Measurements on Ag (Fm-3m) find a bulk modulus of 100 GPa (fcc). Calculations on Ag (Fm-3m) with r²SCAN yield a bulk modulus K of 104 GPa.
Calculations on tetragonal ScAlN₂ (P4/mmm, tetragonal) with PBE yield a C33 of 372.7 GPa and a C44 of 198.9 GPa.
With revPBE, we obtain for hexagonal CoSi (P6₃/mmc, hexagonal) (remark: doubtful: it includes the strain energy of another functional's geometry) an energy per atom referenced to the P213 structure of 241.2 meV/atom.
Calculations on Hf4CNS2 (P-3m1) with PBE yield a cell length a of 3.366 Å, a unit-cell edge length c of 11.96 Å, a mass per unit volume of 11.38 g/cm³ and a mean nearest-neighbour distance of 2.366 Å.
Calculations on monoclinic CoAu₂CuSn₄ (P2/m, monoclinic) with PBEsol yield a volume per atom of 19.5 Å3/atom.
In the lab, Bi2SeO5 (Aem2) shows a volume of 15.91 Å³/atom (293 K, diffraction). With PET-OMat-S+D3(BJ) (machine-learned potential), we obtain for α-Bi₂SeO₅ a volume per atom of 16.1 Å3/atom.
With PBE, we obtain for an ultrathin sheet of Ge₂MoCrTe₆ (+2% in-plane uniaxial strain perpendicular to the shortest lattice vector, other dimensions fixed) a total magnetic moment per atom of 0.60 μB/atom.
Calculations on tetragonal Mg₃Na₂P₂S (P4/mmm, tetragonal) with r²SCAN yield a lowest Γ-point phonon frequency excluding acoustic modes (imaginary reported as negative) of 96.52 cm⁻¹.
Calculations on HfZrNb2O8 (C222) with SevenNet-0 (machine-learned potential) yield a volume per atom of 14.0 Å3/atom.
With LDA, we obtain for tetragonal Sr₂AsF (P4/mmm, tetragonal) (biaxial ε_∥ = -1%, (001) plane) (remark: without LO-TO splitting) a highest optical phonon frequency at Γ of 281 cm⁻¹.
Calculations on fcc Co (uniaxial [110] strain of -1%) with PET-OMat-S (machine-learned potential) yield an energy relative to the unstrained structure of 0.908 meV/atom and a σ (uniaxial, tension positive) of -2.722 GPa.
Calculations on monoclinic CsBa (C2/m, monoclinic) (uniaxial [010] strain of +1%) with r²SCAN yield a N(E) within ~0.2 eV of E_F of 1.390 states/eV per atom.